Computed values

Formula & Symmetry & System & Theory & Remark & Result & experiment \\
\hline
wurtzite InSb & P6_3mc & - & PET-OMAD-S+D3(BJ) (machine-learned potential) & - & Voigt–Reuss–Hill shear modulus 18.08 GPa; VRH-averaged elastic modulus E 47.44 GPa; elastic constant C11 67.42 GPa; elastic constant C12 32.38 GPa; elastic constant C13 25.54 GPa; elastic constant C33 77.15 GPa & InSb (F-43m): shear modulus 23 GPa (isotropic average); InSb (zincblende, F-43m): Young's modulus 61.9 GPa (isotropic polycrystal average) \\
SrMnBi2 & I-4m2 & +0.75% uniaxial strain along [110] & PBEsol & - & calculated E_gap 0.00 eV & - \\
tetragonal Ag2Li3F5 & I4/mmm & under 6 GPa & r2SCAN & doubtful & N(E) within ~0.2 eV of EF 0.174 states/eV per atom & - \\
Ta2CGe & R-3m & - & PBEsol & - & N(E) within ~0.2 eV of EF 0.571 states/eV per atom; ⟨vF⟩ 5.733 10⁵ m/s & - \\
trigonal ordered In0.5Ga0.5As & P3m1 & - & HSE06 & - & calculated E_gap 0.53 eV & In0.5Ga0.5As (alloy, F-43m): band gap 0.72 eV (polycrystal, 300 K, direct, n = 5e16 to 2.5e18 cm-3, photoconductivity) \\
rhombohedral Cs2FI & R-3m & - & PBE0@PBE & - & calculated E_gap 5.29 eV & - \\
orthorhombic ordered GeZr0.5Ti0.5O3 & Pmm2 & - & r2SCAN & - & cell volume per atom 13.3 Å3/atom & - \\
ordered Ta0.5Nb0.5SSe & - & sheet & PBE & - & lattice parameter along the a axis 3.407 Å; unit-cell parameter b 5.927 Å; mean distance to the closest neighbouring atom 2.514 Å; thickness t measured between outermost atomic centres 3.329 Å & - \\
monoclinic FeNi2P2O8 & P2_1/c & - & PBE+U & - & cell volume per atom 11.4 Å3/atom & - \\
trigonal KTlBr2 & P-3m1 & cell parameters taken from KTlI2 & PBE & - & mean distance to the closest neighbouring atom 3.575 Å; mean bond length between the Br site and its 6 nearest neighbours 3.578 Å & - \\
orthorhombic TiW2 & Fmmm & - & PBEsol & - & cell volume per atom 15.7 Å3/atom & - \\
monoclinic ordered SnS1.75Se0.25 & Cm & -1.5% (100) biaxial strain & PBE+D3(BJ) & - & calculated E_gap 0.98 eV & - \\
tetragonal CuMnP & P4/nmm & ε = +2.4% along [100], all other strain components zero & PBE & - & mean distance to the closest neighbouring atom 2.317 Å; distance from manganese to the closest atom in its first coordination shell 2.259 Å; maximum first-shell Mn–neighbour separation r_max 2.259 Å & - \\
ordered W0.5Mo0.5S2 & - & sheet, -1% in-plane biaxial strain & GLLB-SC & - & direction-averaged hole mass mh (harmonic mean) 0.482 m0 & - \\
InGaP2 & Pmmn & - & PBEsol & - & N(E) within ~0.2 eV of EF 0.407 states/eV per atom & - \\
rhombohedral ordered AlTe0.5Se0.5 & R3m & - & PET-OMat-S+D3(BJ) (machine-learned potential) & - & Voigt–Reuss–Hill shear modulus 16.38 GPa; VRH-averaged elastic modulus E 40.98 GPa; elastic constant C11 79.40 GPa; elastic constant C12 21.66 GPa; elastic constant C13 8.04 GPa; elastic constant C33 35.90 GPa & - \\
orthorhombic ordered Sn0.375Ge0.375Si0.25 & Pmm2 & - & PBEsol & - & cell volume per atom 26.3 Å3/atom & - \\
PdSe & Fm-3m & - & PBE & - & formation energy from the elements -0.21 eV per atom & - \\
rhombohedral HgLaTe2 & R-3m & - & PBE & - & calculated E_gap 0.00 eV & - \\
Ba2ZrSnO6 & Fm-3m & - & r2SCAN & - & cell volume per atom 14.5 Å3/atom & - \\
B2 CoFe & Pm-3m & - & PBE & - & N(E) within ~0.2 eV of EF 0.725 states/eV per atom; ⟨vF⟩ 3.858 10⁵ m/s; degree of spin polarisation around EF -56.72 %; largest local spin magnetic moment μ_spin 2.769 μB & ordered moment 3 μB (CuZn type, for Fe, ordered state) \\
cubic C & Fd-3m & +3% (001) biaxial strain, out-of-plane dimension fixed & AIREBO (force field) & - & strain-induced change in total energy 35.59 meV per atom; mean in-plane normal stress in the tension-positive convention 31.25 GPa & - \\
WTiO4 & Cmmm & -1% biaxial strain in the (010) plane & r2SCAN & - & total DOS at the Fermi energy 0.588 states/eV per atom & - \\
tetragonal TiVO4 & I-4m2 & uniaxial strain ∥ [001]: +3.6% & PBEsol & - & total magnetic moment per atom 0.17 μ_B/atom & - \\
B8 AlAs & - & under 4 GPa & SCAN & - & total DOS at the Fermi energy 0.158 states/eV per atom & - \\
PbPTe3 & - & sheet & BLYP & - & mean in-plane stiffness (2D Young's modulus) 13.92 N/m & - \\
β-Cu2HgI4 & I-42m & +1.2% (100) biaxial strain & PBEsol & - & cell volume per atom 32.1 Å3/atom & unstrained Cu2HgI4 (I-42m): volume 32.45 Å³/atom (diffraction) \\
PtCo7Ge7Si & Cm & -3% biaxial strain in the (010) plane, other dimensions held & PET-OMat-S (machine-learned potential) & - & strain-induced change in total energy 29.52 meV per atom; mean in-plane normal stress in the tension-positive convention -12.38 GPa & - \\
Ca3BaO & Pm-3m & - & r2SCAN & - & calculated E_gap 0.00 eV & - \\
tetragonal SnCdS2 & P4/mmm & uniaxial strain ∥ [100]: +1% & r2SCAN & - & lattice constant c 5.614 Å; density 5.487 g/cc; mean distance to the closest neighbouring atom 2.807 Å; distance from tin to the closest atom in its first coordination shell 2.807 Å; maximum first-shell Sn–neighbour separation r_max 2.821 Å; average transverse strain -0.338 % & - \\
SiGe & Fmmm & - & GFN1-xTB (tight binding) & - & cell volume per atom 24.2 Å3/atom & - \\
HfZrN2O & Cm & +4.5% biaxial strain in the (010) plane, other dimensions held & LDA & - & direction-averaged hole mass mh (harmonic mean) 1.043 m0 & - \\